DFT results

NbWO4 [Cmmm] (+2% biaxial strain in the (001) plane) was studied in PW91, where its density of states within about 0.2 eV of the Fermi level equals 0.515 states/eV per atom.

Within BLYP, TaNbAsP [Imm2] (+6.75% shear strain between [001] and [010]) (remark: doubtful) is found to have a density of states within about 0.2 eV of the Fermi level of 0.115 states/eV per atom.

Ba2TiRuO6 [Fm-3m] was studied in AM05 (remark: doubtful: the cells may be in different spin or electronic states, so their differences needn't come from the stated change), where its density of states within about 0.2 eV of the Fermi level equals 0.649 states/eV per atom.

Within GGA-PBE, Fe2CoPd [P4/mmm] is found to have a density of states within about 0.2 eV of the Fermi level of 0.944 states/eV per atom, a mean Fermi velocity of 3.671 10⁵ m/s, a spin polarisation near the Fermi level of -64.46 % and a largest spin moment on one atom of 2.742 μB.

SbNbSe4 [P-6m2] was studied in GGA-PBEsol, where its density of states within about 0.2 eV of the Fermi level equals 0.792 states/eV per atom.

Within r²SCAN, Sr2TiFeO6 [Fm-3m] (on the lattice of Sr2RuFeO6) is found to have a density of states within about 0.2 eV of the Fermi level of 0.143 states/eV per atom, a spin polarisation near the Fermi level of 99.95 %, an elastic constant C11 of 78.46 GPa, an elastic constant C12 of 177.0 GPa, an elastic constant C44 of 108.3 GPa and a largest spin moment on one atom of 3.331 μB.

face-centered cubic palladium was studied in PW91, where its density of states within about 0.2 eV of the Fermi level equals 2.241 states/eV per atom, its mean Fermi velocity equals 2.683 10⁵ m/s, its shear modulus (Hill average) equals 43.97 GPa, its Young's modulus (Hill average) equals 121.4 GPa, its elastic constant C11 equals 197.7 GPa and its elastic constant C12 equals 155.2 GPa. Experiment gives it a shear modulus of 43 GPa (polycrystal), a Young's modulus of 121 GPa (isotropic mean value), a C11 of 234.1 GPa (0 K, low-temperature limit) and a C12 of 173 GPa (fcc).

Within r²SCAN+D3(BJ)+SOC, TaMo [Cmmm] is found to have a density of states within about 0.2 eV of the Fermi level of 0.673 states/eV per atom and a mean Fermi velocity of 6.791 10⁵ m/s.

Y3Si2Cl [P-3m1] was studied in GGA-PBEsol, where its density of states within about 0.2 eV of the Fermi level equals 0.339 states/eV per atom.

Within GGA-PBE, L10 PtZn (+1% biaxial strain in the (001) plane) is found to have a density of states within about 0.2 eV of the Fermi level of 0.206 states/eV per atom, a mean Fermi velocity of 11.31 10⁵ m/s, an energy relative to the unstrained cell of 1.014 meV/atom and a mean in-plane stress, positive in tension of 1.604 GPa.

Within r²SCAN, ScZrRu3Ni3 [P-4m2] (at 7.5 GPa) is found to have a density of states within about 0.2 eV of the Fermi level of 0.890 states/eV per atom.

Cd2Sn2S3Te [Pmmm] (at 1 GPa) was studied in WC, where its density of states within about 0.2 eV of the Fermi level equals 0.194 states/eV per atom.

Within DFT-LDA, hexagonal close-packed ruthenium (-3.6% biaxial strain in the (11-20) plane) is found to have a density of states within about 0.2 eV of the Fermi level of 0.725 states/eV per atom, a mean Fermi velocity of 7.018 10⁵ m/s, an energy relative to the unstrained cell of 88.64 meV/atom and a mean in-plane stress, positive in tension of -30.68 GPa.

Within GGA-PBE, Cu3CS [Amm2] is found to have a density of states within about 0.2 eV of the Fermi level of 0.535 states/eV per atom.

CoPbH3 [Cmcm] (at 1 GPa) was studied in vdW-DF, where its density of states within about 0.2 eV of the Fermi level equals 0.452 states/eV per atom.

Within r²SCAN, SbAlPAs [R3m] is found to have a density of states within about 0.2 eV of the Fermi level of 0.106 states/eV per atom.

copper gallium oxide [R3m] was studied in r²SCAN+D4, where its density of states within about 0.2 eV of the Fermi level equals 0.363 states/eV per atom and its mean Fermi velocity equals 1.707 10⁵ m/s.

Within PBE+D3(BJ), TaMoS3Se [P3m1] (+1% biaxial strain in the (0001) plane) is found to have a density of states within about 0.2 eV of the Fermi level of 0.424 states/eV per atom, an energy relative to the unstrained cell of 2.691 meV/atom and a mean in-plane stress, positive in tension of 2.461 GPa.

Within AM05, Ag3Cu3Sn2 [Pm] is found to have a density of states within about 0.2 eV of the Fermi level of 0.236 states/eV per atom.

Li2BiVO6 [P4/m] was studied in WC (remark: doubtful), where its density of states within about 0.2 eV of the Fermi level equals 0.127 states/eV per atom.

AgPbF6 [P-1] (on the lattice of AgSnF6) was studied in GGA-PBE, where its density of states within about 0.2 eV of the Fermi level equals 0.558 states/eV per atom.

Within GGA-PBEsol, an atomically thin sheet of HfTaSe2Te2 is found to have a density of states within about 0.2 eV of the Fermi level of 0.460 states/eV per atom.

Within DFT-LDA, NdIr3B2 [P6/mmm] (+1.2% uniaxial strain along [11-20]) is found to have a density of states within about 0.2 eV of the Fermi level of 1.921 states/eV per atom, a spin polarisation near the Fermi level of 92.09 % and a largest spin moment on one atom of 3.271 μB.

Within TPSS, PtNi2 [I4/mmm] (on the lattice of PtCu2) is found to have a density of states within about 0.2 eV of the Fermi level of 1.258 states/eV per atom, a mean Fermi velocity of 3.058 10⁵ m/s, a spin polarisation near the Fermi level of -63.04 % and a largest spin moment on one atom of 0.743 μB.